Calculated properties

With HSE06, we obtain for As1 S1 U1 in P4/nmm a theoretical band gap of 0.00 eV. In experiments on it, the band gap is 0 eV (a metal, no gap).
With sX-LDA, we obtain for an In1 Sc1 Se3 Zn1(100) slab in P21/m (d_slab = 14.6 Å) a theoretical band gap of 1.51 eV.
Calculations on a Pb1 Se2 Sr1(11-20) slab in R-3m (d_slab = 8.7 Å) with HSE06 yield a theoretical band gap of 2.52 eV.
Calculations on a Pt2 Si1 Sr1(11-20) slab in P6222 (d_slab = 7.2 Å) with HSE06 yield a theoretical band gap of 0.00 eV.
Calculations on the (010) surface of Cd3STe2 in Imm2 (13.3 Å film) with PBEsol yield a theoretical band gap of 1.05 eV.
Calculations on the (10-10) surface of In2AlPAs2 in P-3m1 (10.0 Å film) with HSE06 yield a theoretical band gap of 0.00 eV.
Calculations on a Fe1 Pt1 Ti2(110) slab in P4/mmm (d_slab = 10.1 Å) with mBEEF yield a theoretical band gap of 0.00 eV.
With r²SCAN, we obtain for an Au2 Zn4 Zr3(001) slab in C2/m (d_slab = 14.0 Å) a theoretical band gap of 0.00 eV.
With HSE06, we obtain for a Cs1 Cu5 Se3(100) slab in Pmma (d_slab = 9.9 Å) a theoretical band gap of 1.12 eV. In experiments on bulk Cs1 Cu5 Se3 (Pmma), the band gap is 1.4 eV (optical absorption).
With HSEsol, we obtain for B1 PuSb a theoretical band gap of 0.00 eV.
With HSE06, we obtain for a Cu1 K1 S1(001) slab in Pnma (d_slab = 9.3 Å) a theoretical band gap of 2.18 eV.
Calculations on Y2BiTe in R-3m with r²SCAN yield a theoretical band gap of 0.00 eV.